At the r2SCANh level, ottemannite Sn₂S₃ shows a computed smallest direct gap of 1.66 eV.
At the HSEsol level, scheelite-type BaWO₄ (I4₁/a) shows a shear modulus of a randomly oriented polycrystal of 27.2 GPa, an effective isotropic Young modulus Y of 71.6 GPa, an isotropic Poisson's ratio of 0.317, a C11 of 103 GPa, a C12 of 60.5 GPa and a C13 of 44.9 GPa.
At the DFT-HSE06 level, Co₃Al₂Si₃O₁₂ (Ia3̄d) shows a spin moment per Co atom of 2.69 Bohr magnetons.
According to OFR2, L12 ZrRh3 (Pm-3m) has a bulk elastic modulus of 235 GPa.
At the r2SCAN+rVV10 level, Bi2WO6 (Pca21) shows a lattice parameter a of 5.429 Å, a unit-cell parameter b of 16.399 Å and a cell length c of 5.428 Å. As measured, Bi2WO6 (Pca21) has a = 5.434, b = 16.432, c = 5.456 Å (296 K, diffraction, on the paper's own axes).
According to revPBE+D3, tetragonal CsPb2Br5 (I4/mcm) has a bulk elastic modulus of 15 GPa. As measured, CsPb2Br5 (I4/mcm) has a bulk modulus of 11.5 GPa (tetragonal layered, high-pressure diffraction).
At the DFT-PBEsol level, Sr(NO₃)₂ (Pa3̄) shows an ε_∞ of 2.61. As measured, Sr(NO3)2 (Pa-3) has an electronic permittivity of 2.46.
At the rev-vdW-DF2 level, BiVO₂(SeO₃)₂ (P2₁/c) shows a V/N of 13.8 Å³/atom. Experimentally, it has a volume of 13.71 Å³/atom (293 K, diffraction).
According to BLYP, zinc-blende GaP (F-43m) has an ε_∞ of 11.3. When it is measured, the electronic permittivity is 9.1 (cubic).
According to LAK, Mn3Sn (P63/mmc) (remark: in its own antiferromagnetic order) has a total magnetic moment per atom of 0.00 Bohr magnetons per atom.
According to r2SCAN+D4, SbO₂ (Pna2₁) has a V/N of 12.9 Å³/atom. Experiment gives SbO2 (Pna21) a volume of 12.83 Å³/atom (diffraction).
According to PBE0, wadeite-type K₂Si₄O₉ has a V/N of 12.1 Å³/atom. Measurements on it find a volume of 12.00 Å³/atom (diffraction).